First-principles data

formula	space group	system	measured	theory	result
nickeline (NiAs)	P63/mmc	-	formation enthalpy -72 kJ/mol (hexagonal, 298 K)	PBEsol	ΔHf -0.34 eV/atom
CdO	-	film, in (001) orientation,, thickness of about 12 Å, with substitution of the outermost Cd by Sr	-	r²SCAN	E_vac − E_CBM 1.93 eV
orthorhombic PtPdSi2	Pmn21	-	-	MACE-MPA-0 (machine-learned potential)	average volume per atom 15.0 Å^3/atom
ZnTe	F-43m	(110) surface, 17.2 Å film	surface energy 0.56 J/m² ((110) face, fracture energy, fracture experiments)	bond-order (force field)	surface energy σ 0.74 J m⁻²
fluorite-type AuGa2	-	(111) face, 14.3 Å thin film	-	PBE	⟨dNN⟩ 2.678 Å; film thickness (nucleus to nucleus) 12.41 Å; minimum distance between any two atoms 2.658 Å
InN	-	film, in (10-10) orientation,, thickness ≈ 12 Å	-	PBE0@PBE	calculated Eg 1.23 eV
hawleyite (CdS)	-	(110) face, 8.2 Å thin film	CdS (P63mc): electron affinity 4.6 eV	HSE06@PBE	E_vac − E_CBM 4.13 eV
monoclinic Hf2N2O	C2/m	(100) face, 11.1 Å thin film	-	r²SCAN	IP 4.90 eV
trigonal Si2CGe	P3m1	-	-	LDA	density of states N(E) averaged over approximately EF ± 0.4 eV 0.142 states/eV per atom
galena (PbS)	-	-	volume 25.98 Å³/atom (200 K, diffraction)	WC	average volume per atom 26.2 Å^3/atom
rutile GeO2	P42/mnm	(100) face, 11.2 Å thin film	-	PBE	⟨dNN⟩ 1.877 Å; film thickness (nucleus to nucleus) 10.94 Å; minimum distance between any two atoms 1.838 Å
hexagonal Hf2S	P63/mmc	(10-10) face, 8.8 Å thin film	-	SevenNet-0 (machine-learned potential)	surface energy σ 1.50 J m⁻²